Benchmark for C4O2SCl4 (C2/c)

Volume
- calculated, r2SCAN+rVV10: 18.56 Å³/atom
- measured: 19.09 Å³/atom (150 K, diffraction)